Computed values

| Formula | Space group | System | Method | Remark | ΔH_f [eV atom⁻¹] | experiment |
|---|---|---|---|---|---|---|
| Mo2 S2 Se6 Sn1 Ta1 | P-6m2 | - | GGA-PBE | doubtful: it includes the strain energy of another functional's geometry | -0.50 | - |
| Se4 Ta1 W1 | C2/m | free-standing 2D crystal, 1-layer-thick film | r2SCAN+D3(BJ)-ATM | doubtful: it includes the strain energy of another functional's geometry | -0.69 | - |
| Rb1 Sn3 | P6_3/mmc | - | PET-MAD-S 1.6 (machine-learned potential) | - | -0.19 | - |
| Br1 In1 Sb2 Se4 | C2/m | - | PBE+D3(BJ) | - | -0.46 | - |
| I2 In1 Tl1 | - | free-standing 2D crystal | r2SCAN meta-GGA | doubtful: it includes the strain energy of another functional's geometry | -0.70 | - |
| CrB-type calcium monosilicide | - | - | PET-MAD-S 1.6 (machine-learned potential) | - | -0.61 | formation enthalpy = -99.2 kJ/mol (give or take 0.023, at 298 K, from vapour pressures by Knudsen effusion) |
| Pb1 S1 Se1 Sn1 | R3m | - | DFT-LDA | - | -0.50 | - |
| S2 Se1 Zn3 | Imm2 | - | GGA-PBE | - | -0.77 | - |